Calculated properties

PBEsol+D3 predicts that γ-AlLiO₂(0 0 1) (4.7 Å thin film) has a calculated band gap of 3.50 eV. RPBE predicts that TiGeSi(0 0 1) (C2/c) (10.9 Å thin film) (remark: doubtful: it includes the strain energy of another functional's geometry) has a surface energy of 1.46 J/m2. PBE+D3(BJ) predicts that a free-standing 2D crystal of In₂SeS (P3̄m1) (3-layer) has a cleavage energy of 0.31 J/m2. SCAN gives the P_C defect (site 3 of 5) in Ta₂NbTi₂C₅ (R3m) (doped with 20% phosphorus) a density of states within about 0.4 eV of the Fermi level of 0.404 states/eV per atom. r2SCAN gives Cs₆OBr₄ (R3̄c) a volume of 43.5 Å³/atom. LDA gives the K_Ba defect in W₂Ba₃O₉ (R3̄c) (sublattice concentration 1/6) a net spin moment of the cell of 0.929 μB and a largest spin moment on one atom of 0.141 μB. PBEsol predicts that a free-standing 2D crystal of CdI2-type FeBr₂ (2-layer) has a magnetic moment of 1.33 μB/atom. PBEsol gives the Ga_Si defect in ZrSiO₄ (F4̄3m) (sublattice concentration 1/4) a net spin moment of the cell of 1 μB and a largest spin moment on one atom of 0.090 μB. PBEsol predicts that the (100) surface of tetragonal WO3 (P4/ncc) (10.5 Å film) has an electron affinity of 7.10 eV. When WO3 (P21/c) is measured, the electron affinity is 6.4 eV. PBE predicts that L10 PtCo (P4/mmm) has a lattice constant a of 2.693 Å, a lattice constant c of 3.730 Å, a density of 15.59 g/cm³, a mean distance to the nearest neighbour of 2.666 Å and a shortest distance between two atoms of 2.666 Å. Experiment gives it a = 2.691, c = 3.684 Å (diffraction). Experiment gives PtCo (phase not stated) a density of 15.74 g/cm³ (annealed, partially ordered). optB88-vdW gives a free-standing 2D crystal of Pt₄S₄Te₃Se (remark: doubtful) an electron affinity of 5.47 eV. PBEsol predicts that a free-standing 2D crystal of InSb₃Te₆ has a lattice constant a of 4.243 Å, a lattice constant b of 7.288 Å and a height between the outermost atoms of 7.303 Å. PBE gives the Sn_As defect (next to 4 Al) in Al₂Ga₂InAs₅ (R3m) (sublattice concentration 1/20) (remark: doubtful) a net spin moment of the cell of 0.478 μB and a largest spin moment on one atom of 0.188 μB. MACE-MPA-0 (machine-learned potential) predicts that IrCo₂Mn₃Ge₆ (Cmmm) has a volume of 15.0 Å³/atom. PBEsol gives Rb₃CsSe₆ (Cm) a mean distance from Rb to its 7 nearest neighbours of 3.505 Å and a mean distance from Cs to its 7 nearest neighbours of 3.566 Å. PBE gives Zn₃SSeTe(112̄0) (P3m1) (8.2 Å thin film) a surface energy of 0.22 J/m2. MACE-MPA-0 (machine-learned potential) gives a sheet of Hf3SeS5 (remark: doubtful: the cell and its end members may not have kept one structure) an energy of mixing from HfS2 and HfSe2 as such sheets of 0.307 meV/atom. PBEsol predicts that HfO₂ (P4₂/nmc) has a static dielectric constant of 61.7. As measured, HfO2 (phase not stated) has a static permittivity of 25 (bulk value). vdW-DF-C09 gives the neutral Bᵢ defect in Mo₃VN₄ (P3̄m1) (32-atom supercell) a density of states within about 0.4 eV of the Fermi level of 0.464 states/eV per atom. r²SCAN+D4 predicts that the neutral v_As defect in InAs (32-atom supercell) has a calculated widest gap near the Fermi level of 0.541 eV and a calculated gap between filled and empty levels of 0.000 eV. When undoped InAs (F-43m) is measured, the band gap is 0.36 eV (300 K). LDA gives the neutral v_Cu defect in ZnCuO₂ (P3m1) (36-atom supercell) a mean outward shift of the defect site's first shell of neighbours of 0.418 Å and a largest shift of a host atom of 1.057 Å. PBE0+D3(BJ)-ATM gives the Cd_In defect in InScSi₂O₇ (C2) (sublattice concentration 1/4) a calculated widest gap near the Fermi level of 4.923 eV, a calculated gap between filled and empty levels of 1.092 eV, a net spin moment of the cell of 1 μB and a largest spin moment on one atom of 0.197 μB. PBEsol gives the Zr_Ti defect in TiHfO₄ (P2₁/m) (sublattice concentration 1/4) a lattice constant a of 6.273 Å, a lattice constant b of 3.903 Å, a lattice constant c of 9.314 Å, a mean distance from the doped site to its 5 nearest neighbours of 2.025 Å and a change in volume per atom of 3.506 %. r2SCAN predicts that Mn2CoNiAl2Si2 (P-4m2) has a volume of 11.0 Å³/atom.